First-principles data

SrLaKF₆ (#143); PET-MAD-S 1.6 (machine-learned potential) (remark: doubtful); atomic volume: 15.2 Å3/atom
manganese(II) selenide (MnSe) (#119); SevenNet-0 (machine-learned potential) (remark: doubtful); atomic volume: 26.4 Å3/atom [expt.: MnSe (P63mc): volume 24.70 Å³/atom (diffraction)]
Al₄Ga₂ZnY (#123); PBEsol; computed energy band gap: 0.00 eV
Cs2Ca2PAs (P4mm); PBEsol; computed energy band gap: 1.58 eV
Ga3NSb2 (Pmm2); TASK; computed energy band gap: 0.00 eV
GaAl₃In₂As₄P₂ (#8), external pressure of 3 GPa; PET-OMat-S+D3(BJ) (machine-learned potential) (remark: without LO-TO splitting); maximum zone-center phonon frequency (no LO-TO splitting): 412 cm^-1
V₃HfP₂ (#107); PBEsol; atomic volume: 13.6 Å3/atom
SnCd₄Se₂Te₃ (#160), constrained to the Pb₄SnSe₂Te₃ lattice; LAK; computed minimum direct band gap: 0.522 eV
Mo3As2P (P-62c); SCAN+rVV10; average DOS within approximately ±0.4 eV of the Fermi level: 0.399 states/eV per atom; mixing enthalpy with respect to P-6m2 MoP and P-6m2 MoAs: 17.40 meV/atom
Au₇Ni (#225); PBEsol; average DOS within approximately ±0.2 eV of the Fermi level: 0.405 states/eV per atom; isotropic shear modulus μ (Hill approximation): 25.57 GPa; Young's modulus E in the Hill approximation: 73.23 GPa; C11: 196.5 GPa; C12: 170.7 GPa; C44: 40.31 GPa
Li3Sc3Ag3AlGa2 (Imm2); r2SCAN; atomic volume: 16.6 Å3/atom
AlPtSr₂ (#160), uniaxial strain ∥ [11-20]: +1%; r2SCAN; frequency of the lowest Γ-point optical mode (negative values denote imaginary frequencies): 67.29 cm^-1
Al₅PSb₄ (#160); r2SCAN; average electron effective mass: 0.18 mₑ
PdNb₂C (#166); optB88-vdW; computed energy band gap: 0.00 eV
TaHfAsP (#187); HSE06; average DOS within approximately ±0.2 eV of the Fermi level: 0.345 states/eV per atom
MgB (#166); PBEsol; C13: 16.29 GPa; C33: 174.1 GPa; C44: 23.38 GPa; ν_VRH: 0.230
La6Al2CO (Fm-3m); PBEsol; transverse sound velocity v_t of the polycrystalline aggregate: 2.649 km s⁻¹; Debye characteristic temperature from elastic data: 296.0 K
AlTa₂C MAX phase (#194), under biaxial strain of +1.2% in the (10-10) plane; r2SCAN; atomic volume: 14.5 Å3/atom
SnSi₃Ge₄ (#215); HSE06; atomic volume: 23.0 Å3/atom
VNb₃Ta₂AsP₅ (#8); r2SCAN; density: 8.100 g/cm3; average nearest-neighbor distance ⟨d_NN⟩: 2.501 Å; lattice constant a: 11.86 Å; lattice parameter b: 3.326 Å; c: 9.972 Å; lattice angle β of the conventional cell: 106.2 °
SnNiLuLi (#216); LDA; average electron effective mass: 0.72 mₑ
Cu7Si (Fm-3m); WC; atomic volume: 11.6 Å3/atom
YInSc₂N₄ (#166); PBEsol; hole effective mass (harmonic mean over directions): 0.403 mₑ; isotropic shear modulus μ (Hill approximation): 120.0 GPa; Young's modulus E in the Hill approximation: 297.8 GPa; C11: 370.9 GPa; C12: 109.0 GPa
WO2Cl2 (Pmc21); LDA; heat of formation: -1.91 eV atom⁻¹ [expt.: WO2Cl2 (Immm): formation enthalpy -780.3 kJ/mol (298.15 K)]